First-principles data

## TaNbO5 (Cm), (010) surface, 5.8 Å film
DFT (PBE) results
ionization energy: 6.1 eV

## HfGeO₄ (No. 119), (1 0 0) face, 7.7 Å film
DFT (PBEsol) results
mean distance to the nearest neighbour: 1.866 Å
distance between the film's outermost nuclei: 6.149 Å
shortest distance between two atoms: 1.747 Å

## NiCoFe₂ (No. 8), (0 1 0) face, 5.0 Å film
EAM (force field) results
surface energy: 1.9 J/m2

## ordered In₀.₅Al₀.₅As₀.₅Sb₀.₅ (No. 160), neutral vacant In site (Va(In)), 28-atom cell
DFT (PBE) results
mean outward shift of the defect site's first shell of neighbours: -0.178 Å
largest shift of a host atom: 0.243 Å

## Co₂ZnS₄ (No. 227), neutral vacant S site (Va(S)), 28-atom cell
DFT (PBEsol) results
mean outward shift of the defect site's first shell of neighbours: 0.057 Å
largest shift of a host atom: 0.177 Å

## InScGa2O6 (R3)
r2SCAN meta-GGA results
remark: doubtful
hole mass (harmonic mean over directions): 1.924 m_e

## ZnCd₂MgS₃O (No. 6)
DFT (PBE) results
formation energy: -1.0 eV/atom

## TaAlO₄ (No. 12), (1 0 0) face, 17.4 Å film
HSE06@PBE results
computed smallest direct gap: 5.830 eV

## Li5TiP3 (P-1), neutral Ti vacancy, 36-atom cell
MS2 results
remark: doubtful: the moment doesn't fit the electron count, so bands are partly filled on this k-mesh
net spin moment of the cell: 2.215 μB
largest spin moment on one atom: 0.480 μB

## AlAg (No. 166)
EAM (force field) results
volume: 17 Å³/atom
expt.: volume = 17.18 Å³/atom (diffraction)

## Al₂ScP₃ (No. 187), (112̄0) face, 5.4 Å film
DFT (PBE) results
work function: 4.6 eV

## ordered Mg₀.₅Zn₀.₅O (No. 156), (112̄0) face, 9.9 Å film
PBEsol+D3 results
remark: doubtful: it includes the strain energy of another functional's geometry
surface energy: 1.6 J/m2

## SnC (No. 186), (101̄0) face, 9.2 Å film, hydrogen-capped
DFT (PBEsol) results
distance between the film's outermost nuclei other than H: 8.190 Å
shortest distance between two atoms other than H: 2.159 Å

## PAsO4 (Pnma), sheet, 1 layer
r2SCAN+D3(BJ) results
mean distance to the nearest neighbour: 1.575 Å
height between the outermost atoms: 4.984 Å
lattice constant a: 5.072 Å
lattice constant b: 7.249 Å

## NiCo₂Si₆ (No. 164)
r2SCAN+rVV10 results
volume: 13 Å³/atom

## Ge₂Si₃C₃Sn₂ (No. 156), C-site N (N(C)) (site 1 of 3), 1 in 9
DFT (PBEsol) results
lattice constant a: 3.600 Å
lattice constant c: 14.81 Å
mean distance from the doped site to its nearest neighbour: 1.818 Å
change in volume per atom: 0.154 %